DFT results

perovskite-type Mn4C, (111) in-plane biaxial strain of -3%, no out-of-plane cell relaxation; optB86b-vdW (remark: doubtful); net spin moment: 0.07 μB/atom
chromium diiodide (P2_1, #4), (010)-plane biaxial strain: +3%; PBE+D3(BJ); net spin moment: 0.00 μB/atom
VNb3S4Se4 (P-3m1, #164), (0001) in-plane biaxial strain of +2%, no out-of-plane cell relaxation; PBE+D3(BJ); net spin moment: 0.07 μB/atom
V3Sb2Se3 (P-62m, #189); DFT-PBEsol; net spin moment: 0.45 μB/atom
Mg2LaNi9 (R-3m, #166), (0001)-plane biaxial strain: +0.5%; DFT-PBEsol (remark: doubtful); net spin moment: 0.17 μB/atom
BaPbRu2O6 (I-42m, #121); DFT-PBEsol; net spin moment: 0.36 μB/atom
RuCoSn2 (P6/mmm); DFT-PBEsol; net spin moment: 0.23 μB/atom
AgFeF3 (Pnma, #62); DFT-r2SCAN; net spin moment: 0.00 μB/atom
H12CuSnN2O6 (P-1), -3% biaxial strain in the (100) plane; DFT-HSE06; net spin moment: 0.05 μB/atom
MnP-type iron monoarsenide, (010) in-plane biaxial strain of +2.4%, no out-of-plane cell relaxation; WC; net spin moment: 0.00 μB/atom
α′-CoFe; RPBE; net spin moment: 2.33 μB/atom [expt.: saturation moment per atom = 2.42 μB (ordered alloy)]
BaMnO3 (R3m), +4.5% biaxial strain in the (0001) plane; DFT-HSE06; net spin moment: 0.20 μB/atom
CrSn9O20 (C2/m); DFT-r2SCAN; net spin moment: 0.07 μB/atom
Mn2PtPd5 (P4/mmm); DFT-PBEsol; net spin moment: 1.07 μB/atom
ThCr2Si2-type BaCo2As2 (I4/mmm); DFT-PBEsol; net spin moment: 0.14 μB/atom
Li2VFeGa (Cmce, #64); DFT-PBE; net spin moment: 0.00 μB/atom
V2CN (P4/mmm, #123), cell parameters taken from Ti2CN; DFT-r2SCAN (remark: doubtful); net spin moment: 0.14 μB/atom
ZrCrN2 (P4/mmm); DFT-PBEsol; net spin moment: 0.72 μB/atom
TiBiFe2O6 (R3, #146); DFT-PBE; net spin moment: 0.01 μB/atom
InFeTiO4 (Imma); PBE+U; net spin moment: 0.00 μB/atom
Hf4VN3 (P6_3/mmc, #194); DFT-PBEsol; net spin moment: 0.18 μB/atom
Mn2W2O7 (C2/m, #12); DFT-r2SCAN; net spin moment: 0.00 μB/atom
CdFeCoF6 (C2/c, #15); DFT-r2SCAN; net spin moment: 0.78 μB/atom
TiVP4O14 (P1); DFT-PBE; net spin moment: 0.05 μB/atom
Nb3MoS8 (P-6m2); PBE+D3(BJ); net spin moment: 0.00 μB/atom
γ-cobalt(II) orthosilicate, (110)-plane biaxial strain: +2.4%; AM05; net spin moment: 0.86 μB/atom
HfVNiSi2 (I-4m2), on the lattice of HfTiNiSi2; DFT-PBEsol; net spin moment: 0.08 μB/atom
Ru3MnO8 (C2/m, #12), (001) in-plane biaxial strain of +3%, no out-of-plane cell relaxation; DFT-PBE; net spin moment: 0.16 μB/atom
Sr2HfMnO6 (P4/mmm, #123), (001)-plane biaxial strain: -1.2%; RPBE (remark: not the ground state); net spin moment: 0.30 μB/atom
manganese dibromide (C2/m, #12), 1.5 GPa; rev-vdW-DF2; net spin moment: 0.00 μB/atom
GdAu2 (P6/mmm), at 3 GPa; WC; net spin moment: 2.39 μB/atom
CrNiAs (P-62m, #189), strained +2.25% in shear between [11-20] and [1-100]; DFT-PBEsol; net spin moment: 0.94 μB/atom [expt.: unstrained CrNiAs (P-62m): saturation moment per atom = 0.3713 μB (powder, 4.2 K, SQUID magnetometry)]